Simulation summary

TiAu2 (I4/mmm), (001) surface, 12.7 Å film | r²SCAN (remark: doubtful) | work function: 5.08 eV
KCuS<sub>2</sub> (Cmcm, #63), (100)-oriented surface, 13.5 Å thick | PBEsol+D3(BJ) (remark: doubtful: it includes the strain energy of another functional's geometry) | surface energy: 0.41 J/m2
LiSiNO (Pca2<sub>1</sub>, #29) | GGA-PBEsol | lattice constant a: 5.197 Å | lattice constant b: 6.358 Å | lattice constant c: 4.752 Å | density: 2.751 g/cm³ | mean distance to the nearest neighbour: 1.719 Å | shortest distance between two atoms: 1.607 Å; vs observed: a = 5.199, b = 6.389, c = 4.74 Å (on the paper's own axes)
TiHfCN (R3m, #160) | r2SCAN+SOC | density of states within about 0.2 eV of the Fermi level: 0.286 states/eV per atom | mean Fermi velocity: 6.953 10⁵ m/s